Computed values

Q: What does DFT-PBE give for CoSc2 (space group I4/mcm, no. 140)?
A: The formation energy is -0.26 eV/atom.
Experiment gives it a formation enthalpy of -80.09 kJ/mol (powder, direct synthesis calorimetry).

Task: estimate the r2SCANh result for Sn2LiAs2 (space group R-3m, no. 166).
Answer: unit cell dimension a 3.974 angstrom and unit-cell edge length c 26.144 angstrom

Task: estimate the rev-vdW-DF2 result for B2 RuAl (space group Pm-3m).
Answer: G (polycrystalline average) 108 GPa, E_iso 277 GPa, ν_iso 0.281, elastic tensor component C11 327 GPa, elastic tensor component C12 154 GPa and elastic tensor component C13 154 GPa
In the lab, RuAl (Pm-3m) shows a shear modulus of 106 GPa (polycrystal, experimental column of Table 8), a Young's modulus of 267 GPa and a Poisson's ratio of 0.28 (polycrystal, experimental column of Table 8).

Task: estimate the B3LYP result for layered perovskite Nb2Sr2O7 (space group Cmc21, no. 36).
Answer: calculated band gap 4.56 eV
Measurements on it find a band gap of 4.1 eV ((110) layered perovskite).

Task: estimate the revPBE result for L12 Pt3Er.
Answer: unit cell dimension a 4.120 angstrom
As measured, it has a = 4.05 Å (ordered Cu3Au type).

Task: estimate the HSEsol result for InLa4SbS9 (space group P41212, no. 92).
Answer: unit cell dimension a 10.216 angstrom and unit-cell edge length c 28.049 angstrom
Experiment gives it a = 10.273, c = 28.312 Å (293 K, diffraction).

Task: estimate the vdW-DF-cx result for Ni3MgC (space group Pm-3m, no. 221).
Answer: net magnetic moment μ 0.00 μB/atom

Task: estimate the PET-MAD (a learned potential that was trained on r2SCAN), at its own relaxed structure and not DFT's result for C15 Mo2Zr (space group Fd-3m, no. 227).
Answer: volume per atom 18.4 Å³/atom
In the lab, Mo2Zr (Fd-3m) shows a volume of 18.15 Å³/atom (diffraction).

Task: estimate the PBE0 result for hcp Hf.
Answer: unit cell dimension a 3.220 angstrom and unit-cell edge length c 5.078 angstrom
When it is measured, a = 3.197, c = 5.057 Å (alpha, close-packed hexagonal).

Task: estimate the BLYP result for Ca4LaO(BO3)3 (space group Cm).
Answer: elastic tensor component C33 145 GPa, elastic tensor component C44 32.2 GPa and elastic tensor component C66 38.2 GPa

Task: estimate the PBE+D3 result for CoRbF3 (space group Pm-3m, no. 221).
Answer: unit cell dimension a 4.145 angstrom
When it is measured, a = 4.127 Å.

Task: estimate the optB88-vdW result for rock-salt TiN (space group Fm-3m, no. 225).
Answer: zone-centre transverse optical phonon frequency 515 cm⁻¹

Q: What does DFT-PBE give for MnSiO3 clinopyroxene?
A: The volume per atom is 12.2 Å³/atom.
Experimentally, it has a volume of 11.39 Å³/atom (diffraction).

Q: What does r2SCANh give for β-Ga2O3 (space group C2/m)?
A: The formation energy is -2.11 eV/atom.
When Ga2O3 (C2/m) is measured, the formation enthalpy is -1089.1 kJ/mol (β, monoclinic).

Task: estimate the r2SCAN+rVV10 result for CeCu2Si2 (space group I4/mmm).
Answer: bulk modulus 117 GPa
Experimentally, it has a bulk modulus of 125 GPa.

Q: What does r2SCAN0 give for Co2FeSi (space group Fm-3m)?
A: The formation energy is -0.50 eV/atom.
Experiment gives it a formation enthalpy of -154 kJ/mol (powder, 298 K, high-temperature direct synthesis calorimetry).

Task: estimate the vdW-DF2 result for cubic perovskite ZrBaO3.
Answer: elastic tensor component C33 269 GPa, elastic tensor component C44 83.7 GPa and elastic tensor component C66 83.7 GPa

Q: What does DFT-r2SCAN give for B27 TiSi?
A: The volume per atom is 14.7 Å³/atom.

Task: estimate the vdW-DF-cx result for TbRbSe2 (space group R-3m, no. 166).
Answer: volume per atom 30.0 Å³/atom
As measured, it has a volume of 30.37 Å³/atom (153 K, diffraction).

Q: What does DFT-r2SCAN give for kotoite (Mg3B2O6)?
A: The optical dielectric constant is 2.71.

Task: estimate the OFR2 result for alpha-BeH2 (space group Ibam, no. 72).
Answer: elastic tensor component C33 91.4 GPa, elastic tensor component C44 32.2 GPa and elastic tensor component C66 25.1 GPa

Q: What does revTPSS give for ReB4 (space group P63/mmc, no. 194)?
A: The bulk modulus is 328 GPa.

Task: estimate the revPBE+D3 result for In4Te3 (space group Pnnm).
Answer: volume per atom 31.1 Å³/atom
When In4Te3 (Pnnm) is measured, the volume is 31.62 Å³/atom (diffraction).

Q: What does AM05 give for Rb2TeI6 (space group Fm-3m)?
A: The volume per atom is 45.9 Å³/atom.